Task: estimate the r²SCAN+U result for F6 Fe1 Mg1 (space group P-1) (remark: the magnetic order is undecided).
Answer: largest local moment 3.32 μ_B, magnetization 0.00 T and magnetic energy difference ΔE = E_other − E_FM (lowest-energy other order) -1 meV per magnetic atom

Q: What does r²SCAN+D4 give for As2O3 (space group R3m)?
A: The crystal density is 3.65 g/cm³ and the energy relative to the most stable decomposition products is 73 meV/atom.
In the lab, As2O3 (phase not stated) shows a density of 3860 kg/m³, or 3.86 g/cm³ (293 K).

Q: What does r²SCAN give for Ba1 Rh4 Sb12 (space group Im-3)?
A: The crystal density is 7.99 g/cm³, the energy relative to the most stable decomposition products is 24 meV/atom, the cohesive energy of the solid is 3.72 eV per atom and the density of states at the Fermi level is 0.47 per eV per atom.

Task: estimate the r²SCAN result for Bi2 Mn2 O13 Ru3 (space group Cm).
Answer: formation energy per atom -1.3 eV per atom

Q: What does r²SCAN give for Pt2 Ti1 (space group I4/mmm)?
A: The atomic volume is 16 A^3/atom.

Task: estimate the r²SCAN result for Os3 W1 (space group P63/mmc).
Answer: atomic volume 14 A^3/atom

Q: What does rev-vdW-DF2 give for Cl1 Er1 H1 (space group R-3m)?
A: The atomic volume is 18 A^3/atom.
As measured, it has a volume of 17.95 Å³/atom (diffraction).

Q: What does r²SCANh give for cubic Ca2Sn (space group Fm-3m)?
A: The atomic volume is 36 A^3/atom.

Q: What does r²SCAN+rVV10 give for Hg1 Pb1 Se4 Tl2 (space group I222)?
A: The crystal density is 8.92 g/cm³, the energy relative to the most stable decomposition products is 74 meV/atom and the cohesive energy of the solid is 2.76 eV per atom.

Q: What does PBE give for Ag1 Ir1 Sc2 (space group Fm-3m)?
A: The magnetic moment per atom is 0.0 μB/atom.

Q: What does r²SCAN+rVV10 give for Ga1 Na2 Pt1 (space group P63/mmc)?
A: The magnetic moment per atom is 0.0 μB/atom.

Q: What does r²SCAN give for B2 Fe2 Re1 Ta1 (space group Pmn21)?
A: The largest local moment is 2.15 μ_B, the magnetization is 0.00 T, the magnitude of the spin polarization at the Fermi level is 0.0 % and the magnetic energy difference ΔE = E_other − E_FM (lowest-energy other order) is -48.3 meV per magnetic atom.